First-principles data

compound & space group & functional & result & experimental value \\
\hline
BaW2O6 & C2/m & r2SCANh & calculated least direct gap 2.41 eV; calculated band gap with spin-orbit coupling 2.32 eV; density 7.37 g/cm³; energy above competing phases 60 meV/atom & - \\
Na4Zn3S5 & Pnma & DFT-HSE06 & calculated least direct gap 3.21 eV & - \\
Zn4TeSe2S & R3m & DFT-HSE06 & calculated least direct gap 1.33 eV; density 5.06 g/cm³; energy above competing phases 40 meV/atom & - \\
yttrium oxyorthogermanate & C2/c & DFT-HSE06 & calculated least direct gap 5.87 eV; calculated band gap with spin-orbit coupling 5.87 eV; density 4.82 g/cm³; energy above competing phases -14 meV/atom & Y2GeO5 (phase not stated): density 4.83 g/cm³ \\
orthorhombic silicon(IV) sulfide & - & DFT-HSE06 & calculated least direct gap 4.21 eV & - \\
Hg2CdTe2S & Imm2 & DFT-HSE06 & calculated least direct gap 0.34 eV & - \\
Ag3PSe4 & Pmn2_1 & DFT-HSE06 & calculated least direct gap 1.58 eV & - \\
germanium(IV) oxide & Fdd2 & DFT-HSE06 & calculated least direct gap 5.35 eV & GeO2 (rutile, P42/mnm): band gap 4.68 eV (10 K, optical absorption) \\